With r2SCAN meta-GGA, we obtain for HfGeS (space group No. 129) a density of 9.023 g/cm³, a mean distance to the closest neighbouring atom of 2.649 Å, a lattice parameter a of 3.617 Å, a unit-cell edge length c of 7.965 Å and a mean distance d_avg of the 4 nearest atoms from the Ge site of 2.558 Å. In the lab, it shows a density of 9.09 g/cm³ (tetragonal, X-ray density) and a = 3.61, c = 7.94 Å.
Calculations on cubic GeTe (space group Fm-3m) with MACE-MPA-0 (machine-learned potential) yield an atomic volume of 27 Å³ per atom. Experiment gives GeTe (Fm-3m) a volume of 27.16 Å³/atom (diffraction).
With MGGAC, we obtain for Sb4S4I3Cl (space group No. 8) a calculated minimum direct energy gap of 1.538 eV.
With r2SCAN meta-GGA, we obtain for InVO4 (indium orthovanadate) (space group No. 141) a calculated electronic band gap of 3.0 eV.
With rev-vdW-DF2, we obtain for InCu (space group P63/mmc) an atomic volume of 19 Å³ per atom.
Calculations on zincblende cobalt mononitride (at 6 GPa) with rSCAN yield an atomic volume of 9 Å³ per atom.
Calculations on NaLiAg2HfS4 (space group P-42m) (-2% biaxial strain in the (001) plane) with PET-OMat-S (machine-learned potential) yield a strain energy per atom of 4.448 meV/atom and an avg. in-plane stress (+ = tension) of -1.471 GPa.
With MEAM (force field), we obtain for MnNi7 (space group No. 225) (remark: without LO-TO splitting) a maximum zone-center phonon frequency (no LO-TO splitting) of 328 cm-1.
With DFT (PBEsol), we obtain for LuScIn4S8 (space group No. 12) an atomic volume of 23 Å³ per atom.
With HSEsol, we obtain for Sr3Ag2Cu2P4 (space group No. 164) a calculated electronic band gap of 0.0 eV.
Calculations on Ba2CuAgCd2S5 (space group No. 8) with DFT (PBEsol) yield a min. optical phonon freq. at Γ (imag. as negative) of 41.37 cm-1.
With DFT (PBEsol), we obtain for wolframite-type magnesium tungsten oxide (space group No. 13) (+1.6% biaxial strain in the (001) plane, other dimensions held) a static dielectric constant of 15. In experiments on unstrained MgWO4 (P2/c), the static permittivity is 18 (298 K, eps11 component, 5-500 kHz).
Calculations on NaMoAl2F6 (space group No. 225) with HISS (remark: doubtful) yield a mh* (harmonic average over directions) of 7.739 m_e.
With optB88-vdW, we obtain for PtPdNi2Si2 (space group No. 99) a density of electronic states g(E) within roughly 0.2 eV on either side of the Fermi level of 0.164 states/eV per atom.
Calculations on Cr3Si (space group Pm-3n) with BEEF-vdW yield an atomic volume of 11 Å³ per atom. Experiment gives Cr3Si (Pm-3n) a volume of 11.81 Å³/atom (diffraction).
With r2SCAN meta-GGA, we obtain for Cs3RbNa2P2 (space group No. 156) an atomic volume of 38 Å³ per atom.
Calculations on Ni2Si (dinickel silicide) (space group No. 189) with MACE-MPA-0 (machine-learned potential) yield an atomic volume of 11 Å³ per atom. As measured, Ni2Si (P63/mmc) has a volume of 10.51 Å³/atom (diffraction).
With HSE06 hybrid DFT, we obtain for MgIn3O (space group No. 221) (on the lattice of MgY3O) a calculated electronic band gap of 0.0 eV.
Calculations on CrTiSi3C5 (space group No. 156) with r2SCAN meta-GGA yield an atomic volume of 11 Å³ per atom.
With SevenNet-0+D3(BJ) (machine-learned potential), we obtain for O1-NiO2 (space group P-3m1) (+1.6% uniaxial strain along [1-100]) (remark: without LO-TO splitting) a maximum zone-center phonon frequency (no LO-TO splitting) of 523 cm-1.
Calculations on CrFeCoSi (space group F-43m) with PET-OMat-S (machine-learned potential) yield a min. optical phonon freq. at Γ (imag. as negative) of 225.4 cm-1.
With DFT-LDA, we obtain for YSc2InN (space group P4/mmm) (+0.75% uniaxial strain along [110]) an atomic volume of 18 Å³ per atom.
With SevenNet-l3i5 (machine-learned potential), we obtain for Fe2PtPd (space group No. 123) (+1.6% biaxial strain in the (001) plane) an atomic volume of 14 Å³ per atom.
With HSE06 hybrid DFT, we obtain for NbWVO9 (space group P3m1) a magnetization M of 0.2 μB per atom.